DFT results

Co<sub>6</sub>Mn<sub>5</sub>Ti (space group Immm)
functional: DFT (r2SCAN)
remark: metallic, and in good metals electrons carry most of the heat
bulk-to-shear modulus ratio: 1.81
compressional wave velocity: 6.52 km/s
transverse sound velocity: 3.68 km/s
average acoustic velocity: 4.09 km/s
Debye temp.: 535 K
κ<sub>L</sub>,min: 1.5 W m⁻¹ K⁻¹

AgLa<sub>5</sub>Pb<sub>3</sub> (space group P6<sub>3</sub>/mcm)
functional: DFT (r2SCAN)
remark: metallic, and in good metals electrons carry most of the heat
bulk-to-shear modulus ratio: 1.92
compressional wave velocity: 3.25 km/s
transverse sound velocity: 1.80 km/s
average acoustic velocity: 2.01 km/s
Debye temp.: 187 K
κ<sub>L</sub>,min: 0.37 W m⁻¹ K⁻¹
observed: Debye temperature = 142 K (from the low-temperature heat capacity, on a single crystal)

B<sub>3</sub>Ca<sub>5</sub>N<sub>6</sub> (space group Im-3m)
functional: DFT (r2SCAN)
remark: metallic, and in good metals electrons carry most of the heat
bulk-to-shear modulus ratio: 2.13
compressional wave velocity: 7.64 km/s
transverse sound velocity: 4.10 km/s
average acoustic velocity: 4.58 km/s
Debye temp.: 564 K
κ<sub>L</sub>,min: 1.5 W m⁻¹ K⁻¹

In<sub>9</sub>La<sub>2</sub>Y (space group P4/mmm)
functional: DFT (r2SCAN)
remark: metallic, and in good metals electrons carry most of the heat
bulk-to-shear modulus ratio: 1.89
compressional wave velocity: 3.61 km/s
transverse sound velocity: 2.01 km/s
average acoustic velocity: 2.24 km/s
Debye temp.: 224 K
κ<sub>L</sub>,min: 0.48 W m⁻¹ K⁻¹